Calculated properties

vdW-DF gives anatase HfO2 (I41/amd) (+1% biaxial strain in the (001) plane, other dimensions held) a CBM effective mass of 0.64 m₀.

PBEsol0 predicts that roquesite (copper indium sulfide) has a computed minimum direct band gap of 1.719 eV. In the lab, CuInS2 (I-42d) shows a band gap of 1.55 eV (chalcopyrite).

PBEsol predicts that alpha-Ti (P63/mmc) (-0.5% biaxial strain in the (0001) plane) has a lowest ω_opt(Γ) (< 0 if imaginary) of 121.5 cm^-1.

MACE-MPA-0 (machine-learned potential) predicts that YTaO4 (I-4m2) has a formation energy from the elements of -3.37 eV atom⁻¹. When YTaO4 (M' monoclinic, P2/c) is measured, the formation enthalpy is -2067 kJ/mol, or -3.571 eV/atom (powder, 298 K, oxide melt solution calorimetry with literature oxide enthalpies).

r²SCAN predicts that a two-dimensional crystal of Hf3S2Se2Te2 (biaxial in-plane strain ε = -0.5%) has a near-Fermi-level density of states (DOS, window half-width ≈ 0.2 eV) of 0.120 states/eV per atom.

SCAN gives ZnCd5Te6 (P31m) (remark: doubtful: it includes the strain energy of another functional's geometry) a formation energy from the elements of -0.47 eV atom⁻¹.

PBEsol gives SrZrPd2Sb2 (R3m) a length of lattice vector a of 4.546 angstrom, a c-axis lattice parameter of 23.82 angstrom, a mass density of 7.423 g/cm³ and a mean nearest-neighbour distance of 2.714 angstrom.

LDA gives h-BN (P63/mmc) (-1% uniaxial strain along [1-100]) a mean atomic volume of 8.6 Å³/atom. In the lab, unstrained BN (P63/mmc) shows a volume of 9.04 Å³/atom (diffraction).

LDA gives ZrNbPt2 (Amm2) (remark: doubtful: it includes the strain energy of another functional's geometry) a formation energy from the elements of -0.77 eV atom⁻¹.

PBE gives Li2MnCoAs2 (P-4m2) (uniaxially strained by -1.6% along [100]) (remark: doubtful) a mean atomic volume of 14.9 Å³/atom.

PBE predicts that AuGaSe2 (I-42m) has a computed electronic band gap of 0.00 eV.

SCAN gives Au2GeS3 (Imm2) a mean atomic volume of 22.5 Å³/atom.

HSE06@PBE predicts that InAlO3 (R32) (-1.2% biaxial strain in the (10-10) plane) has a computed electronic band gap of 4.00 eV.

r²SCAN gives Cr2Ga (I4/mmm) (fixed Cr2Al cell) a near-Fermi-level density of states (DOS, window half-width ≈ 0.2 eV) of 0.754 states/eV per atom and an average v_F of 3.129 10⁵ m/s.

PBE+D3(BJ) gives ZrWAg2S4 (P3m1) a length of lattice vector a of 3.294 angstrom, a c-axis lattice parameter of 15.46 angstrom, a mass density of 7.074 g/cm³, a mean nearest-neighbour distance of 2.465 angstrom, a minimum first-shell distance around W of 2.429 angstrom and a first-shell W bond distance (max.) of 2.467 angstrom.

PBEsol predicts that K2VNbO6 (Fm-3m) (remark: without LO-TO splitting) has a highest Γ-point phonon frequency of 845 cm^-1.

PBE gives MgMnF4 (Cmmm) (uniaxial [010] strain of +3%, laterally clamped) a mean nearest-neighbour distance of 2.055 angstrom, a minimum first-shell distance around Mg of 2.019 angstrom and a first-shell Mg bond distance (max.) of 2.072 angstrom.

r²SCAN predicts that TaSi4C5 (P3m1) (+1.5% (0001) biaxial strain) has a mean atomic volume of 11.4 Å³/atom.

PBEsol predicts that wurtzite magnesium oxide (P63mc) (uniaxial [0001] strain of +2.4%, laterally clamped) has a computed electronic band gap of 3.32 eV. Measurements on unstrained MgO (rock-salt, Fm-3m) find a band gap of 7.8 eV (approximate).

PBEsol gives Y2ScInN4 (C2/m) (+2.4% uniaxial strain along [001]) a mean atomic volume of 13.2 Å³/atom.

WC gives SrPb3S2Se2 (R-3m) a hole effective mass (harmonic mean over directions) of 0.198 m₀.

SCAN gives Cs2AuInI6 (P4/mmm) a near-Fermi-level density of states (DOS, window half-width ≈ 0.2 eV) of 0.103 states/eV per atom.

PBE predicts that a two-dimensional crystal of BiSbS3 has a computed electronic band gap of 0.86 eV.

r²SCAN gives K2Ge2Cr2O7 (P1) a maximum local spin moment of 3.640 μB.

rev-vdW-DF2 gives Cd2Si2Sb3I3 (Cm) a near-Fermi-level density of states (DOS, window half-width ≈ 0.2 eV) of 0.344 states/eV per atom.

r²SCAN gives cubic barium chloride a mean atomic volume of 33.2 Å³/atom. In the lab, BaCl2 (Fm-3m) shows a volume of 32.95 Å³/atom (diffraction).

PBEsol gives aluminum arsenate (I-4) (+1.6% (001) biaxial strain) (remark: doubtful) a hole effective mass (harmonic mean over directions) of 8.890 m₀.

revPBE gives ordered Hg0.5Zn0.5S0.5Te0.5 (P3m1) a lowest ω_opt(Γ) (< 0 if imaginary) of 24.14 cm^-1.

PBEsol+D3 predicts that Si2GeO6 (C222) (uniaxially strained by -1% along [100]) has a computed minimum direct band gap of 4.491 eV.

MEAM (force field) gives Fe2Co3Ni3 (Pmmm) a mean atomic volume of 11.3 Å³/atom.

PBE+U predicts that NaGdTiO4 (Pbcm) has a mean atomic volume of 13.0 Å³/atom.

PBEsol gives ZrHfN2 (P4/mmm) (remark: doubtful: it includes the strain energy of another functional's geometry) a formation energy from the elements of -1.95 eV atom⁻¹.